Within LDA, S (space group #67) (at a pressure of 0.5 GPa) is found to have a lowest optical-branch frequency at the BZ center (negative for an imaginary mode) of 83.94 1/cm.

Within LDA, CaGa3 (space group #221) is found to have a lowest optical-branch frequency at the BZ center (negative for an imaginary mode) of 68.18 1/cm.

Within LDA, Pb4SeTe3 (space group P4/mmm) is found to have a lowest optical-branch frequency at the BZ center (negative for an imaginary mode) of -43.27 1/cm.

CMo2Si2Sr (space group #123) ([100]–[001] shear strain: +3.6%) was studied in HSE06, where its lowest optical-branch frequency at the BZ center (negative for an imaginary mode) equals 138.6 1/cm.

Within PBEsol, CaPd2Ti (space group #123) is found to have a lowest optical-branch frequency at the BZ center (negative for an imaginary mode) of 94.11 1/cm, a basal-plane resistivity due to electron-phonon scattering at 300 K of 18.30 μΩ·cm, a ρ_c (phonon-limited, 300 K) of 39.78 μΩ·cm, an electron-phonon coupling constant λ of 0.312 and an electronic MFP λ_e (T = 300 K) of 6.048 nm.

Within PET-OMat-S (machine-learned potential), AuInMg (space group #216) is found to have a lowest optical-branch frequency at the BZ center (negative for an imaginary mode) of 106.7 1/cm.

KS2Sb (space group #15) (+0.75% uniaxial strain parallel to [010]) was studied in r2SCAN, where its lowest optical-branch frequency at the BZ center (negative for an imaginary mode) equals 50.09 1/cm, its directionally averaged lattice thermal conductivity κ_L at 300 K equals 1.362 W m⁻¹ K⁻¹ and its mean κ_lat of the monoisotopic crystal at T = 300 K equals 1.366 W m⁻¹ K⁻¹. Measurements on unstrained KS2Sb (C2/c) find a thermal conductivity of 1.58 W/(m K) (300 K).

IrRhZnAl (space group F-43m) (-0.8% biaxial strain in the (110) plane) was studied in PBEsol, where its lowest optical-branch frequency at the BZ center (negative for an imaginary mode) equals 176.0 1/cm.

CrB-type SiY (space group #63) (+3% (100) biaxial strain, out-of-plane dimension fixed) was studied in HSE06, where its lowest optical-branch frequency at the BZ center (negative for an imaginary mode) equals 145.5 1/cm.

AgCuPdSn (space group #119) was studied in PBEsol, where its lowest optical-branch frequency at the BZ center (negative for an imaginary mode) equals 80.49 1/cm, its basal-plane resistivity due to electron-phonon scattering at 300 K equals 10.64 μΩ·cm, its ρ_c (phonon-limited, 300 K) equals 9.841 μΩ·cm, its electron-phonon coupling constant λ equals 0.411 and its electronic MFP λ_e (T = 300 K) equals 9.174 nm.

GaAl4PSb4 (space group R3m) (+1% biaxial strain in the (0001) plane) was studied in PBEsol, where its lowest optical-branch frequency at the BZ center (negative for an imaginary mode) equals 35.98 1/cm.

Within MEAM (force field), PtNi3 (space group R-3m) (+4.5% shear strain between [1-100] and [0001]) is found to have a lowest optical-branch frequency at the BZ center (negative for an imaginary mode) of 77.26 1/cm.